First-principles data

1. Ca2Au6Sb(10-10) in P-3m1, no. 164, 5.5 Å thin film: DFT-HSE06 (remark: doubtful) DOS within ~0.2 eV of E_F 0.358 states/eV per atom
2. Cu2ZnSnS4 in Pmn21: evGW0@r2SCAN calculated E_LUMO − E_HOMO 0.495 eV
3. AlTaC2 in P3m1, Ge substituting for Al, 1 in 9: DFT-r2SCAN substitution energy E_sub 2.2 eV
4. MgScZr2C in P4/mmm, In substituting for Mg, 1 in 8: HISS DOS within ~0.4 eV of E_F 0.357 states/eV per atom
5. manganese gallium nitride in Pm-3m, no. 221, In atom occupying a Ga lattice site (InGa), on 1 of 7 sublattice sites: PBEsol+DMFT largest long-lived d-shell local moment in the paramagnetic state 1.422 μ_B, max. d-shell μ_inst 2.380 μ_B
6. delafossite CuGaO2 in R-3m, Au substituting for Ga, 7.69% Au: DFT-HSE06 calculated widest band gap in the vicinity of the Fermi level 1.759 eV, calculated E_LUMO − E_HOMO 1.759 eV, total spin magnetic moment of the cell 2 μ_B, highest spin moment of any atom 0.919 μ_B [experiment: undoped CuGaO2 (R-3m): band gap = 2.55 eV (powder, optical absorption)]
7. Ca2MgCo2 in C2/m, no. 12: DFT-HSE06 (remark: doubtful) volume per atom 24 Å3/atom
8. TiFe2Al in Fm-3m, (110) surface, 4.1 Å film: DFT-PBEsol (remark: doubtful) mean nearest-neighbour (NN) spacing 2.323 Å, film thickness measured between the outermost atomic centers 2.518 Å, shortest interatomic distance d_min 2.279 Å
9. Ca2SnTe3 in Immm, no. 71: PET-OMat-S (machine-learned potential) formation energy -1.2 eV atom⁻¹
10. Pd13Si2 in P-1: DFT-r2SCAN volume per atom 15 Å3/atom
11. La2Rh3Zn in R-3m, neutral Rh vacancy, 24-atom cell: DFT-HSE06 DOS within ~0.4 eV of E_F 0.379 states/eV per atom
12. MnFe2Ni3 in Amm2, (110) surface, 7.4 Å film: DFT-r2SCAN surface formation energy 2.3 J m⁻²